First-principles data

RuCo7 in Cmm2 was studied in PET-OMat-S (machine-learned potential) (remark: without LO-TO splitting), where its highest phonon wavenumber at q = 0 (without LO–TO splitting) equals 275 1/cm.
Within r²SCAN, anatase (TiO2) (remark: without LO-TO splitting) is found to have a highest phonon wavenumber at q = 0 (without LO–TO splitting) of 639 1/cm. In the lab, it shows a highest zone-centre phonon of 639 cm⁻¹ (anatase, powder, Raman).
PtPdSi4 in R-3m was studied in PET-OMat-S (machine-learned potential) (remark: without LO-TO splitting), where its highest phonon wavenumber at q = 0 (without LO–TO splitting) equals 323 1/cm.
CdHgTe2 in P3m1 was studied in Stillinger-Weber (force field) (remark: without LO-TO splitting), where its highest phonon wavenumber at q = 0 (without LO–TO splitting) equals 198 1/cm.
Within GGA-PBEsol, TiTa2Al9 in Fmmm ((001) plane strained biaxially by +1%) (remark: without LO-TO splitting) is found to have a highest phonon wavenumber at q = 0 (without LO–TO splitting) of 366 1/cm.
Within PET-OMAD-S (machine-learned potential), NbP in P-6m2 (-1.5% biaxial strain in the (10-10) plane) (remark: without LO-TO splitting) is found to have a highest phonon wavenumber at q = 0 (without LO–TO splitting) of 375 1/cm. Experiment gives unstrained NbP (I41md) a highest zone-centre phonon of 391 cm⁻¹ (single crystal, Raman at room temperature).
Within SevenNet-l3i5 (machine-learned potential), SiTiN2 in R-3m (remark: without LO-TO splitting) is found to have a highest phonon wavenumber at q = 0 (without LO–TO splitting) of 836 1/cm.
CaPbNb2O6 in P4/mmm was studied in SevenNet-l3i5 (machine-learned potential) (remark: without LO-TO splitting), where its highest phonon wavenumber at q = 0 (without LO–TO splitting) equals 636 1/cm.
Within PET-OMat-S (machine-learned potential), CuCrS2 in P-3m1 (remark: without LO-TO splitting) is found to have a highest phonon wavenumber at q = 0 (without LO–TO splitting) of 297 1/cm.
Within PET-MAD-S 1.6 (machine-learned potential), Zr3Ge3N8 in C2 (remark: without LO-TO splitting) is found to have a highest phonon wavenumber at q = 0 (without LO–TO splitting) of 855 1/cm.
BiSbO4 in Cmmm was studied in MACE-MPA-0 (machine-learned potential) (remark: without LO-TO splitting), where its highest phonon wavenumber at q = 0 (without LO–TO splitting) equals 684 1/cm. As measured, BiSbO4 (C2/c) has a highest zone-centre phonon of 783 cm⁻¹ (powder, Raman).
Within GGA-PBEsol, LiZrPt2 in Fm-3m (under 4 GPa) (remark: without LO-TO splitting) is found to have a highest phonon wavenumber at q = 0 (without LO–TO splitting) of 392 1/cm.
Within PET-MAD-S 1.6+D3(BJ) (machine-learned potential), AlN in Fm-3m (-3% biaxial strain in the (001) plane) (remark: without LO-TO splitting) is found to have a highest phonon wavenumber at q = 0 (without LO–TO splitting) of 599 1/cm. When AlN (F-43m) is measured, the highest zone-centre phonon is 646 cm⁻¹ (film, infrared spectroscopic ellipsometry).
Within GGA-PBEsol, A-type Gd2O3 (remark: without LO-TO splitting) is found to have a highest phonon wavenumber at q = 0 (without LO–TO splitting) of 473 1/cm. Experimentally, Gd2O3 (Ia-3) has a highest zone-centre phonon of 569 cm⁻¹ (powder, Raman).
Within PW91, AgAu2N in P4/mmm ((001) plane strained biaxially by +1%) (remark: without LO-TO splitting) is found to have a highest phonon wavenumber at q = 0 (without LO–TO splitting) of 437 1/cm.
cubic CsPbBr3 in Pm-3m ((111) plane strained biaxially by +1.5%) was studied in GGA-PBEsol (remark: without LO-TO splitting), where its highest phonon wavenumber at q = 0 (without LO–TO splitting) equals 99 1/cm.
WMoN2 in P63/mmc was studied in PET-OMat-S (machine-learned potential) (remark: without LO-TO splitting), where its highest phonon wavenumber at q = 0 (without LO–TO splitting) equals 572 1/cm.
Within GGA-PBEsol, CuIn2 in P-3m1 (under 1 GPa) (remark: without LO-TO splitting) is found to have a highest phonon wavenumber at q = 0 (without LO–TO splitting) of 185 1/cm.
PdNi in Pm-3m was studied in SevenNet-l3i5 (machine-learned potential) (remark: without LO-TO splitting), where its highest phonon wavenumber at q = 0 (without LO–TO splitting) equals 224 1/cm.
Within DFT-LDA, LiBeAs in P4/nmm (-1% axial strain in the [100] direction) (remark: without LO-TO splitting) is found to have a highest phonon wavenumber at q = 0 (without LO–TO splitting) of 576 1/cm.
MgAlCH in P4/mmm (+0.75% axial strain in the [110] direction) was studied in SevenNet-0 (machine-learned potential) (remark: doubtful: it relaxed to a cell whose proportions differ from the given one's by over 8%; without LO-TO splitting), where its highest phonon wavenumber at q = 0 (without LO–TO splitting) equals 1128 1/cm.
ordered ScIn0.5Ga0.5O3 in P-3m1 was studied in SevenNet-l3i5 (machine-learned potential) (remark: without LO-TO splitting), where its highest phonon wavenumber at q = 0 (without LO–TO splitting) equals 599 1/cm.
RuCoSi4 in R-3m was studied in MACE-MPA-0 (machine-learned potential) (remark: without LO-TO splitting), where its highest phonon wavenumber at q = 0 (without LO–TO splitting) equals 334 1/cm.
LaScO3 in P3m1 (keeping the LaYO3 lattice) was studied in GGA-PBE (remark: without LO-TO splitting), where its highest phonon wavenumber at q = 0 (without LO–TO splitting) equals 582 1/cm.
HgCd7S6Se2 in Cm was studied in SevenNet-l3i5+D3(BJ) (machine-learned potential) (remark: without LO-TO splitting), where its highest phonon wavenumber at q = 0 (without LO–TO splitting) equals 278 1/cm.
Within PET-MAD-S 1.6 (machine-learned potential), La2Au2GeIn in P3m1 (remark: without LO-TO splitting) is found to have a highest phonon wavenumber at q = 0 (without LO–TO splitting) of 165 1/cm.
Within DFT-LDA, GaBAsSb in P3m1 (remark: without LO-TO splitting) is found to have a highest phonon wavenumber at q = 0 (without LO–TO splitting) of 724 1/cm.
ScN in P6_3/mmc was studied in SevenNet-l3i5 (machine-learned potential) (remark: without LO-TO splitting), where its highest phonon wavenumber at q = 0 (without LO–TO splitting) equals 430 1/cm. Experiment gives ScN (Fm-3m) a highest zone-centre phonon of 340.7 cm⁻¹ (film, spectroscopic ellipsometry).
InCuO in Cmme was studied in MACE-MPA-0 (machine-learned potential) (remark: without LO-TO splitting), where its highest phonon wavenumber at q = 0 (without LO–TO splitting) equals 612 1/cm.
Within PET-MAD-S 1.6 (machine-learned potential), ordered ScAl0.5Ga0.5P2 in P4/mmm (remark: without LO-TO splitting) is found to have a highest phonon wavenumber at q = 0 (without LO–TO splitting) of 340 1/cm.
Within MACE-MPA-0 (machine-learned potential), Sc2CaSnO6 in R3 (remark: without LO-TO splitting) is found to have a highest phonon wavenumber at q = 0 (without LO–TO splitting) of 620 1/cm.
Within SevenNet-l3i5 (machine-learned potential), CdCuAl4O8 in F-43m (remark: without LO-TO splitting) is found to have a highest phonon wavenumber at q = 0 (without LO–TO splitting) of 784 1/cm.